## VSiC2 (P3m1, #156)
DFT-r2SCAN results
E_form: -0.13 eV/atom

## GeSb2S4 (I-4m2, #119)
r²SCAN+rVV10 results
E_form: -0.23 eV/atom

## Zn3Cs2N2O (P6/mmm, #191)
DFT-PBE results
E_form: 0.05 eV/atom

## Ca2P (R-3m, #166), (0001) in-plane biaxial strain of -1.5%
r²SCAN+D3(BJ) results
strain perpendicular to the (0001) plane: 0.752 %

## TiHfS4 (P-3m1, #164), uniaxially strained by +1.2% along [0001]
PET-MAD-S 1.6+D3(BJ) (machine-learned potential) results
remark: without LO-TO splitting
maximum zone-center phonon frequency (no LO-TO splitting): 374 1/cm

## ZnMgSiO4 (I2_12_12_1, #24), sheared by +1.5% between the [010] and [100] axes
DFT-PBEsol results
calculated smallest valence-to-conduction band gap at the same k-point: 3.530 eV

## In5Cl9 (R-3c), -1.2% biaxial strain in the (0001) plane
DFT-PBEsol results
remark: doubtful
reciprocal of the direction-averaged inverse hole effective mass: 2.196 m_e

## face-centered cubic Al
DFT-PBE results
volume per atom: 16.5 Å³/atom
experiment: volume 16.60 Å³/atom (diffraction)

## CuAl2-type NiZr2, +1.6% (001) biaxial strain, out-of-plane dimension fixed
EAM (force field) results
strain energy E_s: 7.271 meV/atom
average in-plane stress (tensile positive): 3.925 GPa

## NbVO4 (P-42_1m, #113), nonmagnetic calculation
rSCAN results
electronic DOS in a window of about ±0.4 eV centered on the Fermi energy: 0.703 states/eV per atom

## zincblende CdTe, uniaxially strained by +0.8% along [001]
Stillinger-Weber (force field) results
remark: without LO-TO splitting
maximum zone-center phonon frequency (no LO-TO splitting): 170 1/cm
experiment: unstrained CdTe (F-43m): highest zone-centre phonon 141 cm⁻¹ (Raman scattering)

## P (Cmce, #64), (010) in-plane biaxial strain of +2.4%
optB86b-vdW results
volume per atom: 19.9 Å³/atom
experiment: unstrained P (Cmce): volume 19.03 Å³/atom (293 K, diffraction)

## Ti3Ta2Si (P6_3/mmc, #194)
DFT-PBEsol results
volume per atom: 15.9 Å³/atom

## In4Te2SeS, atomically thin sheet, uniaxial strain of -0.75% parallel to the shortest primitive vector
HSE06@PBE results
remark: doubtful
ionization potential: 5.63 eV

## BiSbS3 (C2/m, #12)
PBE+D3(BJ) results
reciprocal of the direction-averaged inverse hole effective mass: 1.802 m_e

## La2FeAlO6 (C2/m)
MACE-MPA-0 (machine-learned potential) results
volume per atom: 11.9 Å³/atom